Simulation summary

formula & symmetry & experiment & theory & volume [Å³ per atom] \\
\hline
BeNa2B2O5 & C2/c, no. 15 & volume = 10.51 Å³/atom (293 K, diffraction) & r²SCAN+rVV10 & 10.0 \\
CdRbCl3 & Pnma, no. 62 & volume = 26.90 Å³/atom (diffraction) & r²SCAN+rVV10 & 26.6 \\
Bi8Ni8Pr7La & F-43m, no. 216 & - & hybrid DFT (HSE06) & 24.3 \\
Ga12FeSc4 & Im-3m, no. 229 & - & DFT (r2SCAN) & 16.7 \\
VNbSi4 & P2, no. 3 & - & DFT (r2SCAN) & 13.6 \\
BaCu3S3 & Pm-3n & - & hybrid DFT (HSE06) & 19.6 \\
Rh7La3As4 & C2/m, no. 12 & - & DFT (r2SCAN) & 18.1 \\
CeSbSe & P4/nmm, no. 129 & - & r²SCAN+rVV10 & 27.0 \\
CuAl2-type Sn2Fe & - & volume = 18.92 Å³/atom (295 K, diffraction) & DFT (r2SCAN) & 19.3 \\
ZnMg4Se5 & Cmc2_1, no. 36 & - & DFT (r2SCAN) & 25.6 \\
NbCrCa2O6 & P2_1/c, no. 14 & - & DFT-PBEsol & 11.2 \\
Au2Sb3 & R-3m & - & r²SCAN+rVV10 & 23.9 \\
ZnCu4Pt3 & Immm, no. 71 & - & DFT (r2SCAN) & 13.2 \\
AuPt2Th2 & P4/mbm, no. 127 & - & DFT (r2SCAN) & 23.3 \\
Pb3Sc5 & P6_3/mcm, no. 193 & volume = 23.90 Å³/atom (diffraction) & r²SCAN+rVV10 & 24.0 \\
AgPdY & Pmma, no. 51 & - & DFT (r2SCAN) & 21.4 \\
LiPt7 & Fm-3m & volume = 14.41 Å³/atom (diffraction) & DFT (r2SCAN) & 14.8 \\
Cu8Sr8BrF31 & Cm, no. 8 & - & r²SCAN+U & 14.4 \\
RhIn7Se20 & P1, no. 1 & - & r²SCAN+rVV10 & 27.8 \\
Cr3Ta3N & Fd-3m, no. 227 & - & DFT (r2SCAN) & 13.2 \\
WFeLaCaO6 & P2_1, no. 4 & - & r²SCAN+U & 12.5 \\
TlPdAs & C2/m, no. 12 & - & DFT (r2SCAN) & 23.9 \\
InCd2LiTe4 & I-42m, no. 121 & - & HSE06+D3 & 32.1 \\
Ag2TeS3 & Cc, no. 9 & volume = 22.90 Å³/atom (diffraction) & DFT (r2SCAN) & 23.7 \\
InI & Cmcm, no. 63 & volume = 37.20 Å³/atom (diffraction) & optB86b-vdW & 36.5 \\
AlTi3C4 & Pm-3m, no. 221 & - & DFT (r2SCAN) & 10.0 \\
ScLaO3 & R-3c, no. 167 & ScLaO3 (Pnma): volume = 13.31 Å³/atom (diffraction) & hybrid DFT (HSE06) & 13.2 \\
V2Sc4O9 & P-3c1, no. 165 & - & DFT (r2SCAN) & 11.2 \\
BaNb2V2O11 & R-3m & - & DFT (r2SCAN) & 15.7 \\
Zn8SbO14B2H3 & C2, no. 5 & - & r²SCANh & 12.6 \\
Ir3Ti5 & P4/mmm, no. 123 & - & DFT (r2SCAN) & 15.2 \\
Pt3Rh2 & I4/mmm, no. 139 & - & DFT (r2SCAN) & 14.7 \\